crystal	symmetry	system	experiment	theory	remark	result
AlO3Sc	R32	under biaxial strain of +2% in the (0001) plane	-	PBE	-	strain perpendicular to the (0001) plane -1.481 %
Bi2SZn4	P4/mmm	-	-	PBE+D3	-	V/N 24.6 A^3/atom
FePdPtNi	Pmmm	-	-	EAM (force field)	without LO-TO splitting	highest Γ-point phonon frequency 254 cm-1
Ge3NaP3	Pmc2_1	under biaxial strain of -2% in the (001) plane	-	PBE	doubtful	harmonic average of the effective mass of holes over crystal directions 0.794 m_e
L12 Ag3In	-	-	volume = 17.79 Å³/atom (diffraction)	CHGNet 0.3.0 (machine-learned potential)	-	V/N 19.0 A^3/atom
N4Nb3Ti	P-6m2	-3% biaxial (0001) strain at constant perpendicular cell length	-	PET-MAD-S 1.6 (machine-learned potential)	-	strain energy Es 38.30 meV atom⁻¹; ⟨σ∥⟩ (tension positive) -20.45 GPa
Sc2MnS4	Fd-3m	-	-	PW91	-	net magnetic moment μ 0.71 μ_B/atom
Ga2NP	P-6m2	-	-	LDA	-	density of states N(E) averaged over approximately EF ± 0.2 eV 0.053 states/eV per atom
GaIn5Se4Te2	-	two-dimensional (2D) nanosheet	-	revPBE	-	electron effective mass m* 0.18 m_e
Be2ZnH6	C222	-	-	PBEsol	-	formation energy 0.04 eV atom⁻¹
omega-phase Ti	-	-	-	PBE	without LO-TO splitting	highest Γ-point phonon frequency 219 cm-1
CaO8Ta2Zr	C2	under biaxial strain of -1.5% in the (100) plane	-	PBEsol	doubtful	harmonic average of the effective mass of holes over crystal directions 2.056 m_e